First-principles data

compound; symmetry; case; experiment; method; remark; result
Sr₂Pd₅Cd₅; P6̄m2, No. 187; -; -; DFT-PBE; -; "a-axis length 5.749 Å; c-axis length 9.252 Å; ρ 7.960 g cm⁻³; average nearest-neighbor distance 2.884 Å; shortest Pd nearest-neighbour distance 2.764 Å; largest Pd–ligand distance in the first coordination shell 2.955 Å"
Cu₂NiSe₃; P6̄m2, No. 187; -; -; DFT-PBEsol; doubtful: the smearing may have much effect on the result; magnetization M 0.00 μB/atom
KNa₂Cl₃; Immm, No. 71; +1% uniaxial strain along [100]; -; HSEsol; -; calculated lowest direct band-gap energy E_dir 6.264 eV
SrSnO₃ (strontium stannate); P4/mbm, No. 127; -1.5% biaxial strain in the (001) plane; unstrained SrSnO3 (Pnma): volume 13.13 Å³/atom (diffraction); DFT-PBE; -; cell volume per atom 13.5 Å³ per atom
Hf₄Si₃Ge; P2/m, No. 10; on the lattice of Ti4Si3Ge; -; DFT-PBEsol; -; density of states within about 0.2 eV of the Fermi energy 0.309 states/eV per atom
BeZnSeTe; P3m1, No. 156; -; -; MACE-MPA-0 (machine-learned potential); -; frequency of the lowest Γ-point optical mode (negative values denote imaginary frequencies) 67.36 cm^-1
Ag3Sn; P-6m2; at 10 GPa; Ag3Sn (Pmmn) at ambient pressure: volume 18.49 Å³/atom (diffraction); DFT-r2SCAN; -; cell volume per atom 17.7 Å³ per atom
MnNiP; Pnma, No. 62; -; -; optB86b-vdW; -; magnetization M 0.63 μB/atom
HfTiN₂; P4/mmm, No. 123; +3% biaxial strain in the (001) plane; -; DFT-PBE; -; calculated bandgap energy 0.00 eV
LaYSc₂O₆; P3̄m1, No. 164; -; -; RPBE; -; hole effective mass (harmonic mean over directions) 1.661 m_e
W₄Se₇Te; Cm, No. 8; +1.2% biaxial strain in the (100) plane; -; DFT (LDA); doubtful; CBM effective mass 0.47 m_e
SnGe₂S₃; I4/mmm, No. 139; -; -; SevenNet-l3i5 (machine-learned potential); -; frequency of the lowest Γ-point optical mode (negative values denote imaginary frequencies) -86.72 cm^-1
Th₂N₂BrCl; P2₁/m, No. 11; +3% biaxial strain in the (001) plane; -; DFT-r2SCAN; -; CBM effective mass 0.80 m_e
InSbNi2O6; R3; -; ordered moment 1.89 μB (for Ni, at 1.7 K, by neutron diffraction, on a powder); DFT-PBEsol; -; maximum local spin moment 1.379 Bohr magnetons
Ge (germanium); P6₃/mmc, No. 194; -; Ge (Fd-3m): volume 22.64 Å³/atom (298 K, diffraction); PET-OMat-S (machine-learned potential); -; cell volume per atom 19.4 Å³ per atom
Hf₂Si₂SO₇; Cm, No. 8; -; -; MACE-MPA-0 (machine-learned potential); -; cell volume per atom 12.6 Å³ per atom
HfV₂C₂Si; P3m1, No. 156; -3.6% biaxial strain in the (0001) plane, other dimensions held; -; DFT-PBE; -; "average nearest-neighbor distance 2.144 Å; shortest C nearest-neighbour distance 1.985 Å; largest C–ligand distance in the first coordination shell 2.177 Å"
CoFe; Pm3̄m, No. 221; -; volume 11.66 Å³/atom (diffraction); AM05; -; cell volume per atom 10.9 Å³ per atom
InYAl2N4; Pmm2; -; -; PET-OMAD-S (machine-learned potential); -; formation enthalpy -0.98 eV per atom
ZrHfO4; P2/c; on the lattice of ZrTiO4; -; DFT-PBE; without LO-TO splitting; highest phonon wavenumber at q = 0 (without LO–TO splitting) 880 cm^-1
HfNbN₂; P6̄m2, No. 187; -; -; DFT-r2SCAN; without LO-TO splitting; highest phonon wavenumber at q = 0 (without LO–TO splitting) 639 cm^-1
LuMo₃Fe₅Ni₄; Cm, No. 8; -; -; DFT-PBE; -; formation enthalpy -0.06 eV per atom
CaB₆ (calcium hexaboride); Pm3̄m, No. 221; -; volume 10.21 Å³/atom (diffraction); DFT-r2SCAN; -; cell volume per atom 10.1 Å³ per atom
GaAlN₂; P3m1, No. 156; -; -; DFT (LDA); -; frequency of the lowest Γ-point optical mode (negative values denote imaginary frequencies) 184.3 cm^-1
spinel silicon nitride; -; -; -; PBE+D2; doubtful: it includes the strain energy of another functional's geometry; ΔE relative to P31c 95.48 meV atom⁻¹
ZrSeTe; P6̄m2, No. 187; -; -; rev-vdW-DF2; -; cell volume per atom 27.7 Å³ per atom
AlB₃N₄; Imm2, No. 44; -; -; PBE+D3(BJ); doubtful; hole effective mass (harmonic mean over directions) 1.128 m_e
TiCrCN; P4/mmm, No. 123; -; -; MACE-MPA-0 (machine-learned potential); not the ground state; elastic constant C44 101.2 GPa
MoSeTe; P6̄m2, No. 187; -4.5% biaxial strain in the (0001) plane; -; rVV10; without LO-TO splitting; highest phonon wavenumber at q = 0 (without LO–TO splitting) 331 cm^-1
Na₃GaO₃; C2/m, No. 12; -; -; DFT-PBEsol; without LO-TO splitting; highest phonon wavenumber at q = 0 (without LO–TO splitting) 671 cm^-1
LuScAl2O6; I-42m; -; -; DFT-PBEsol; -; CBM effective mass 1.18 m_e
alpha-tin selenide; Pnma, No. 62; -; shear modulus 16 GPa (α), Young's modulus 26.4 GPa (ultrasonic pulse echo), Poisson's ratio 0.22 (α); rVV10; -; "arithmetic mean of the Voigt and Reuss shear moduli 15.58 GPa; VRH-averaged elastic modulus E 39.75 GPa; VRH Poisson's ratio 0.276"